First-principles data

Q: What does PET-MAD-S 1.6 (machine-learned potential) give for vacancy-ordered double perovskite Rb2WCl6 in Fm-3m?
A: The V/N is 27.0 A^3/atom.
When it is measured, the volume is 27.42 Å³/atom (293 K, diffraction).